Simulation summary

Within DFT (PBE), cubic NaPrTe2 (Fd-3m) (remark: 4f levels left out) is found to have a computed band-gap energy of 1.06 eV.

Within r²SCAN+U, Ba2MgMoO6 (P-3m1) is found to have a theoretical density of 5.49 g/cm3.

TlSe-type InGaSe2 was studied in DFT (r2SCAN), where its theoretical density equals 5.45 g/cm3, its energy relative to the most stable decomposition products equals 100 meV/atom and its cohesive energy per atom equals 3.16 eV/atom.

hexagonal scandium trichloride (ScCl3) (P63/m) was studied in r²SCAN+D4, where its average volume per atom equals 27.0 Å³/atom. Measurements on ScCl3 (R-3) find a volume of 26.11 Å³/atom (293 K, diffraction).

Within hybrid DFT (HSE06), tetragonal Ba2LaTaO6 (I4/m) is found to have a computed minimum direct band gap of 5.23 eV, a theoretical density of 7.13 g/cm3 and an energy relative to the most stable decomposition products of -11 meV/atom.

Fe3VO6 (R-3) was studied in r²SCAN+U, where its theoretical density equals 5.15 g/cm3 and its energy relative to the most stable decomposition products equals 0 meV/atom.

Within DFT (r2SCAN), orthorhombic UCr2B6 (Immm) is found to have a formation energy of -0.56 eV/atom.

Within DFT (r2SCAN), monoclinic PtTcF6 (C2/m) is found to have an average volume per atom of 14.8 Å³/atom.

Within DFT (r2SCAN), tetragonal LiLaSi (I41md) is found to have a magnetic moment per atom of 0.00 μB per atom.

CaCdO2 (I41/amd) was studied in DFT (r2SCAN), where its formation energy equals -2.25 eV/atom.

hexagonal SnTaS2 (P63/mmc) was studied in r²SCAN+rVV10, where its average volume per atom equals 20.8 Å³/atom. In the lab, it shows a volume of 20.49 Å³/atom (diffraction).

orthorhombic MoReB (Ima2) was studied in DFT (r2SCAN), where its B0 equals 354 GPa.